DFT results

NiIn$_{2}$(010) (Fddd, No. 70), 7.0 Å thin film by MACE-MPA-0 (machine-learned potential) → E$_{surf}$ 0.71 J/m^2
CrMn$_{2}$Si(110) (Fm$\bar{3}$m, No. 225), 5.9 Å thin film by DFT (LDA) (remark: doubtful) → work function Φ 4.90 eV
PbSn$_{3}$S$_{4}$ (Pm, No. 6) by rev-vdW-DF2 → conduction-band effective mass 0.22 m₀
WMoGeSi3 (P4/mmm), Nb substituting for W (next to 2 Ge and 8 Si), 1 in 8 by DFT-r2SCAN → electronic DOS in a window of about ±0.4 eV centered on the Fermi energy 0.165 states/eV per atom
CsZnBr3 (C2/m), (110) surface, 7.7 Å film by DFT-PBEsol → calculated smallest direct gap 4.015 eV
Ti4O5 (I4/m), Ta substituting for Ti, 6.25% Ta by DFT-PBEsol → electronic DOS in a window of about ±0.4 eV centered on the Fermi energy 0.461 states/eV per atom
Na$_{3}$BS$_{3}$ (C2/c, No. 15), P$_{S}$ (site 2 of 2), on 1 of 12 sublattice sites by DFT-r2SCAN → net spin magnetisation per cell 1 Bohr magnetons, highest spin magnetic moment among all atomic sites 0.268 Bohr magnetons
A15 Mo$_{3}$Sn, Sc$_{Mo}$, on 1 of 24 sublattice sites by DFT-r2SCAN → unit-cell edge length a 5.106 Å, mean dopant-site bond length (CN = 14) 2.985 Å, lattice volume change on a per-atom basis 0.719 %
AuZn5 (P21/m), (010) surface, 12.0 Å film by HSE12s (remark: doubtful) → electronic DOS in a window of about ±0.2 eV centered on the Fermi energy 0.232 states/eV per atom
RuCoNi$_{2}$(10$\bar{1}$0) (R$\bar{3}$m, No. 166), 4.4 Å thin film by DFT-PBEsol → magnetization M 0.78 μ_B/atom
NiAu7 (Fm-3m), In substituting for Au (next to 10 Au and 2 Ni), 1 in 28 by MS-PBEl (remark: doubtful: it includes the strain energy of another functional's geometry) → ΔE$_{sub}$ -0.66 eV
Hf$_{3}$GeO$_{8}$ (P2, No. 3) by DFT-HSE06 → absorption edge at α = 10 μm⁻¹ 6.327 eV, power reflection coefficient at 589 nm 11.34 %, n(589 nm) 2.016, optical constant k at λ = 589 nm 0.000, n(193 nm) 2.555, optical constant k at λ = 193 nm 0.176
Sr2Ca4La (P3m1), (11-20) surface, 9.7 Å film by DFT-HSE06 → calculated band gap 0.00 eV
MnFeAl$_{2}$ (Fm$\bar{3}$m, No. 225), neutral V$_{Al}$, 32-site supercell by r2SCAN+rVV10 → electronic DOS in a window of about ±0.4 eV centered on the Fermi energy 0.545 states/eV per atom, spin polarization P close to the Fermi level -41.46 %, highest spin magnetic moment among all atomic sites 3.489 Bohr magnetons
TaSn$_{3}$S$_{8}$ (P2/m, No. 10), P$_{S}$ (site 1 of 4), on 1 of 16 sublattice sites by HSE06+D3(BJ) → ΔE$_{sub}$ 2.36 eV
SrSnF$_{6}$ (P312, No. 149) by HSE06+BSE → binding energy of the first direct exciton 2.825 eV, lowest dipole-allowed exciton energy 5.601 eV, index of refraction at 589 nm (excitons included) 1.445
AgInTe$_{2}$(010) (Pna2$_{1}$, No. 33), 4.5 Å thin film by DFT-HSE06 → calculated band gap 2.51 eV [lab value: bulk AgInTe2 (I-42d): band gap = 0.96 eV]
4H-CdBr$_{2}$, two-dimensional (2D) nanosheet, 4-layer slab by DFT (LDA) (remark: doubtful) → m$_{h}$* (harmonic average over directions) 0.806 m₀
LiAlSi$_{2}$O$_{6}$ (C222, No. 21) by r2SCAN+D3(BJ) (remark: doubtful: it includes the strain energy of another functional's geometry) → ΔE$_{f}$ -2.97 eV/atom [lab value: LiAlSi2O6 (C2/c): formation enthalpy = -3054 kJ/mol (298.15 K, critical compilation of experimental data)]
Zn$_{3}$Mo$_{2}$O$_{9}$ (P2$_{1}$/m, No. 11), Cd$_{Zn}$ (site 3 of 3), on 1 of 6 sublattice sites by TM → calculated maximum gap around the Fermi energy 3.025 eV, calculated E$_{LUMO}$ − E$_{HOMO}$ 3.025 eV
Sr$_{3}$ScTi$_{2}$O$_{9}$ (P$\bar{3}$m1, No. 164) by DFT-r2SCAN → electronic DOS in a window of about ±0.4 eV centered on the Fermi energy 0.414 states/eV per atom
PrTlTe$_{2}$ (R$\bar{3}$m, No. 166) by DFT-r2SCAN → electronic DOS in a window of about ±0.2 eV centered on the Fermi energy 1.071 states/eV per atom, mean magnitude of the group velocity on the Fermi surface 1.010 10⁵ m/s, spin polarization P close to the Fermi level 93.60 %, highest spin magnetic moment among all atomic sites 2.016 Bohr magnetons
Ba$_{2}$Pd$_{6}$BAs (C2/m, No. 12), neutral V$_{Pd}$, 30-atom simulation cell, with respect to the elemental phases by DFT-PBEsol → formation enthalpy 0.98 eV
Rh$_{2}$PdZn$_{3}$ (P4/mmm, No. 123) by PET-MAD-S 1.6 (machine-learned potential) → arithmetic mean of the Voigt and Reuss shear moduli 67.05 GPa, aggregate Young's modulus Y (VRH) 176.1 GPa, elastic modulus C$_{11}$ 210.1 GPa, elastic modulus C$_{12}$ 135.7 GPa, elastic modulus C$_{13}$ 125.4 GPa, elastic modulus C$_{33}$ 222.2 GPa
BaBi2O6 (P-31m), S substituting for O, 1 in 18 by optB88-vdW → calculated maximum gap around the Fermi energy 0.969 eV, calculated E$_{LUMO}$ − E$_{HOMO}$ 0.969 eV [lab value: undoped BaBi2O6 (P-31m): optical gap = 1.93 eV (diffuse reflectance)]
TaMnGa2 (P4/mmm), neutral Ga-on-Mn antisite, 32-atom cell, from the pure elements by r2SCAN+rVV10 → formation enthalpy 0.25 eV
YSc$_{2}$Al (P4/mmm, No. 123), neutral Al$_{Sc}$, 32-atom simulation cell, with respect to the elemental phases by DFT-HSE06 (remark: doubtful: it includes the strain energy of another functional's geometry) → formation enthalpy -0.77 eV
Nb8Ir (I4/mmm), (110) surface, 13.7 Å film by HSE12s → work function Φ 4.62 eV
MnSeF (P3m1, No. 156), two-dimensional (2D) nanosheet, 2-layer slab by r2SCAN+rVV10 (remark: doubtful) → work function Φ 5.61 eV
CdSn$_{4}$Te$_{5}$(100) (I4/m, No. 87), 14.8 Å thin film by MS1 → electronic DOS in a window of about ±0.2 eV centered on the Fermi energy 0.104 states/eV per atom
Sr$_{3}$La$_{3}$ScSe$_{8}$ (R$\bar{3}$m, No. 166), neutral V$_{La}$, 30-atom simulation cell, with respect to the elemental phases by OFR2 (remark: doubtful: it includes the strain energy of another functional's geometry) → formation enthalpy 2.88 eV
alamosite (PbSiO$_{3}$), neutral V$_{Pb}$ (site 1 of 3), 60-site supercell by DD-RSH-CAM → calculated maximum gap around the Fermi energy 2.975 eV, calculated E$_{LUMO}$ − E$_{HOMO}$ 2.139 eV